Computed values

Ge₂Ti₂Te₅ (No. 164) (-0.75% (112̄0) biaxial strain) was studied in rev-vdW-DF2, where its unit cell dimension a equals 3.795 Å, its c-axis lattice parameter equals 18.40 Å, its mass per unit volume equals 6.324 g/cm3, its ⟨dNN⟩ equals 2.812 Å, its smallest first-neighbour distance of germanium equals 2.900 Å and its longest center-to-vertex distance in the Ge coordination polyhedron equals 2.902 Å.
Within GGA-PBE, Ta2WMo3C6 (Cm) (+1.5% uniaxial strain along [001]) is found to have a unit cell dimension a of 9.896 Å, a unit-cell parameter b of 4.383 Å, a c-axis lattice parameter of 6.312 Å, a mass per unit volume of 11.60 g/cm3, a ⟨dNN⟩ of 2.150 Å and a smallest first-neighbour distance of molybdenum of 2.081 Å.
In the lab, Pt2MoSi3 (Pmc21) shows a = 3.484, b = 9.151, c = 5.482 Å (293 K, diffraction, on the paper's own axes). Pt₂MoSi₃ (No. 26) was studied in GGA-PBE, where its unit cell dimension a equals 3.514 Å, its unit-cell parameter b equals 9.244 Å, its c-axis lattice parameter equals 5.524 Å, its mass per unit volume equals 10.55 g/cm3, its ⟨dNN⟩ equals 2.452 Å and its smallest first-neighbour distance of silicon equals 2.405 Å.
Within PBE+D3(BJ), ordered AlSe₀.₅S₀.₅ (No. 160) (+2.4% (0001) biaxial strain) is found to have a unit cell dimension a of 3.724 Å, a c-axis lattice parameter of 47.30 Å, a mass per unit volume of 2.894 g/cm3, a ⟨dNN⟩ of 2.407 Å, a smallest first-neighbour distance of aluminum of 2.363 Å and a longest center-to-vertex distance in the Al coordination polyhedron of 2.566 Å.
VCu₈O₆ (No. 185) was studied in PBE+U, where its unit cell dimension a equals 6.150 Å and its c-axis lattice parameter equals 11.72 Å.
Within GGA-PBEsol, ordered Hf₀.₇₅Zr₀.₂₅O₂ (No. 111) (-2.4% (001) biaxial strain) is found to have a unit cell dimension a of 4.915 Å, a c-axis lattice parameter of 5.203 Å, a mass per unit volume of 9.971 g/cm3, a ⟨dNN⟩ of 2.034 Å, a smallest first-neighbour distance of zirconium of 2.055 Å and a longest center-to-vertex distance in the Zr coordination polyhedron of 2.055 Å.
Within GGA-PBE, ordered Mg₀.₅Zn₀.₅F₂ (No. 65) is found to have a unit cell dimension a of 6.702 Å, a unit-cell parameter b of 6.725 Å, a c-axis lattice parameter of 3.134 Å, a mass per unit volume of 3.895 g/cm3, a ⟨dNN⟩ of 2.025 Å and a smallest first-neighbour distance of fluorine of 2.011 Å.
Sr2AlTaO6 (P4/mmm) was studied in GGA-PBEsol, where its unit cell dimension a equals 3.924 Å, its c-axis lattice parameter equals 7.797 Å, its mass per unit volume equals 6.627 g/cm3, its ⟨dNN⟩ equals 2.080 Å, its smallest first-neighbour distance of tantalum equals 1.960 Å and its longest center-to-vertex distance in the Ta coordination polyhedron equals 1.962 Å.
Within GGA-PBE, WHfO₅ (No. 6) is found to have a unit cell dimension a of 3.919 Å, a unit-cell parameter b of 3.821 Å, a c-axis lattice parameter of 6.645 Å, a mass per unit volume of 7.474 g/cm3, a ⟨dNN⟩ of 1.902 Å and a lattice angle β of the conventional cell of 99.06 °.
In the lab, MgO (magnesia, Fm-3m) shows a density of 3.58 g/cm³. MgO (No. 166) was studied in GGA-PBEsol, where its unit cell dimension a equals 2.969 Å, its c-axis lattice parameter equals 59.41 Å, its mass per unit volume equals 3.541 g/cm3, its ⟨dNN⟩ equals 2.108 Å and its minimum Mg–neighbor distance d_min equals 2.101 Å.
In experiments on unstrained MgS (cubic, Fm-3m), the density is 2.68 g/cm³ (298 K). In experiments on unstrained MgS (zincblende, F-43m), a = 5.62 Å. MgS (F-43m) (+1.5% uniaxial strain along [111]) was studied in r²SCAN, where its unit cell dimension a equals 5.676 Å, its mass per unit volume equals 2.048 g/cm3, its ⟨dNN⟩ equals 2.455 Å, its smallest first-neighbour distance of magnesium equals 2.455 Å, its longest center-to-vertex distance in the Mg coordination polyhedron equals 2.466 Å and its mean lateral strain ε_lat equals -0.402 %.
In experiments on unstrained HfO2 (tetragonal, P42/nmc), the density is 10.01 g/cm³ (theoretical density). Within GGA-PBE, polar orthorhombic HfO₂ (No. 29) (-1% strain applied along the [100] axis) is found to have a unit cell dimension a of 5.215 Å, a unit-cell parameter b of 5.063 Å, a c-axis lattice parameter of 5.088 Å, a mass per unit volume of 10.41 g/cm3, a ⟨dNN⟩ of 2.069 Å and a smallest first-neighbour distance of oxygen of 2.041 Å.